Simulation summary

When orthorhombic Ti3Co5Al4 in Pmm2 is calculated with PBEsol, the total magnetic moment per atom is 0.07 μB/atom. When β-SnS in Cmcm is calculated with r2SCAN+rVV10, the average volume per atom is 23.9 A^3/atom. Measurements on SnS (Pnma) find a volume of 24.54 Å³/atom (diffraction). When orthorhombic CO2 in Pbcn (at 2 gigapascals) is calculated with mTASK, the theoretical bandgap is 9.88 eV. We ran MACE-MPA-0 (machine-learned potential) on hexagonal TaTi2 in P6_3/mmc (remark: doubtful: it relaxed to a cell whose proportions differ from the given one's by over 8%; without LO-TO splitting) and found that its highest optical phonon frequency at Γ is 247 cm-1. We ran PBEsol on monoclinic SrCo2NiF8 in P2/m (remark: not the ground state; without LO-TO splitting) and found that its highest optical phonon frequency at Γ is 484 cm-1. When tetragonal NbMnGa in I4mm is calculated with PBEsol, the bulk modulus B is 181 GPa. We ran HSE12s on tetragonal FeNiAl2 in P4/mmm and found that its theoretical bandgap is 0.00 eV. We ran PBEsol on AlAs ((001) plane strained biaxially by -2%) and found that its average volume per atom is 22.4 A^3/atom. As measured, unstrained AlAs (F-43m) has a volume of 22.67 Å³/atom (diffraction). We ran LDA on triclinic C4H6N4O3S2 in P-1 ((100) plane strained biaxially by -1.5%) (remark: doubtful) and found that its harmonic mean of the directional hole effective masses is 5.614 m0. We ran HSE06 on cubic RbNaCu2H4 in F-43m and found that its theoretical density is 3.598 g/cm^3, its mean distance to the closest neighbouring atom is 2.025 Å, its lattice constant a is 7.619 Å and its mean distance d_avg of the 20 nearest atoms from the Na site is 3.214 Å. We ran MACE-MPA-0 (machine-learned potential) on tetragonal Ti2Ru2CoCuAl2 in P-4m2 (ordering with P-4m2 symmetry, 100% of pairs unlike) and found that its average volume per atom is 13.6 A^3/atom. When hexagonal PdAg3 in P6_3/mmc is calculated with WC, the density of states within about 0.2 eV of the Fermi energy is 0.300 states/eV per atom. When Ta2Mo4C3 in C2/m (-1.6% biaxial strain in the (001) plane) is calculated with r2SCAN, the density of states within about 0.2 eV of the Fermi energy is 0.402 states/eV per atom, the strain energy per atom is 10.33 meV atom⁻¹ and the ⟨σ∥⟩ (tension positive) is -8.348 GPa. We ran r2SCAN+D3(BJ) on triclinic C5H4N2O3S2 in P-1 (remark: doubtful) and found that its harmonic mean of the directional hole effective masses is 1.846 m0. We ran SevenNet-0 (machine-learned potential) on C15 NbCr2 and found that its average volume per atom is 14.1 A^3/atom. Experimentally, it has a volume of 14.13 Å³/atom (diffraction). When tetragonal ZnB2GeN4 in I-42m is calculated with PBEsol, the bulk modulus B is 266 GPa. We ran SevenNet-0 (machine-learned potential) on tetragonal Fe6CoPt2Mn in P4mm and found that its C44 is 115.0 GPa, its isotropic Poisson ratio (VRH) is 0.312, its aggregate compressional wave velocity VP is 4.560 km s⁻¹, its vt (polycrystal) is 2.383 km s⁻¹ and its Debye temperature from elastic constants is 343.2 K. We ran LDA+SOC on 1T-NbS2 (uniaxial strain ∥ [11-20]: +2%) and found that its theoretical bandgap is 0.00 eV. Experiment gives unstrained NbS2 (phase not stated) a band gap of 0 eV (a metal, no gap). We ran r2SCAN on InCuGa2Te4 in I-42m and found that its theoretical bandgap is 0.00 eV. We ran rev-vdW-DF2+SOC on hexagonal TiMnIr6 in P-6m2 and found that its total magnetic moment per atom is 0.15 μB/atom. When trigonal YLuN2 in P-3m1 ((0001) plane strained biaxially by +2.4%) is calculated with SCAN0, the theoretical minimum direct energy gap is 2.572 eV. When orthorhombic IrPtRh4Ni2Al8 in Imm2 is calculated with r2SCAN, the longest Ir bond length in the first coordination shell is 2.994 Å. When tetragonal Ba2YAgO4 in P4/mmm (at 10 gigapascals) is calculated with PBEsol, the average volume per atom is 17.9 A^3/atom. We ran MACE-MPA-0 (machine-learned potential) on trigonal Sn3Pb2Si3 in P3m1 and found that its C44 is 15.47 GPa, its isotropic Poisson ratio (VRH) is 0.338, its aggregate compressional wave velocity VP is 3.507 km s⁻¹, its vt (polycrystal) is 1.734 km s⁻¹ and its Debye temperature from elastic constants is 185.0 K. We ran PBEsol on Gd2Sn2O7 in Fd-3m and found that its total magnetic moment per atom is 1.27 μB/atom. We ran MS1 on Mo2STe3 in P-6m2 (P3m1 order with 12% unlike pairs) (remark: doubtful: it includes the strain energy of another functional's geometry) and found that its heat of formation is -0.36 eV/atom. When orthorhombic Li9BiSb2 in Immm ((001) plane strained biaxially by -0.75%) is calculated with HSE06, the theoretical minimum direct energy gap is 1.141 eV, the harmonic mean of the directional hole effective masses is 0.255 m0, the strain energy per atom is 0.578 meV atom⁻¹ and the ⟨σ∥⟩ (tension positive) is -0.711 GPa. When Fe3Ni5 in P4/mmm (at 9 GPa) is calculated with SevenNet-l3i5 (machine-learned potential), the average volume per atom is 10.8 A^3/atom. When cubic Lu3ScSb4 in Pm-3m (uniaxial strain ∥ [111]: -1.5%) is calculated with r2SCAN, the R(589 nm) is 41.03 %, the 589 nm refractive index is 3.648, the 193 nm refractive index is 1.472 and the imaginary refractive index (193 nm) is 2.016. When trigonal Ca3SnNb2O9 in P-3m1 is calculated with HSE06, the theoretical bandgap is 0.00 eV. We ran AM05 on W2CoNiSi2 in R-3m (on the lattice of Ta2CoNiSi2) and found that its density of states within about 0.2 eV of the Fermi energy is 1.071 states/eV per atom. We ran rev-vdW-DF2 on Ba2SOCl2 in C2 (on the lattice of Ca2SOCl2) and found that its electron effective mass is 0.77 m0.